Computed values

TiPtSi (space group Pnma), -3% biaxial strain in the (001) plane
functional: PBEsol
cell volume per atom: 14.0 Å3/atom

C2HfSi (space group P3m1, No. 156), (0001)-plane biaxial strain: +3%
functional: PBE
cell volume per atom: 13.8 Å3/atom

SiC (space group P-6m2)
functional: PET-MAD-S 1.6 (machine-learned potential)
energy difference ΔE with respect to the Pm phase: 410.7 meV/atom

La2Mn9Ru5 (space group I-42m)
functional: PBE
net magnetic moment μ: 0.22 μ_B/atom

ordered Mg0.25Zn0.75S (space group P-43m, No. 215), (111)-plane biaxial strain: -1.5%
functional: HSE06@PBE
calculated bandgap: 3.40 eV
measured: Mg0.25Zn0.75S (alloy, P63mc): band gap = 3.95 eV (film, 300 K, optical transmission)

AgAlCoCu (space group F-43m, No. 216), pressurized to 10 GPa
functional: SevenNet-l3i5 (machine-learned potential)
cell volume per atom: 12.6 Å3/atom

ordered Sn0.2Si0.8 (space group Cm, No. 8), (010)-plane biaxial strain: -1%
functional: GLLB-SC
orientationally averaged effective hole mass (harmonic average): 0.208 m0

C2HgTi2 (space group P4mm, No. 99), lattice fixed to that of Ti2HgN2
functional: LDA
calculated bandgap: 0.00 eV

tetragonal O2Zr, uniaxially strained by -1.5% along [110]
functional: PBEsol
low-frequency dielectric constant: 44.7
measured: unstrained O2Zr (tetragonal, P42/nmc): static permittivity = 26 (ceramic, 298 K, at 100 kHz)

Nb2O8TaTi (space group Pm, No. 6), (010)-plane biaxial strain: -0.8%
functional: r2SCAN
longest center-to-vertex distance in the Ta coordination polyhedron: 2.021 Å
out-of-plane strain normal to (010): 0.737 %

NaInF4 (space group R-3m)
functional: SevenNet-0 (machine-learned potential)
ΔHf: -2.57 eV/atom

C2CaK2O6 (space group R-3m, No. 166), (0001)-plane biaxial strain: -1%
functional: PBE
out-of-plane strain normal to (0001): 1.030 %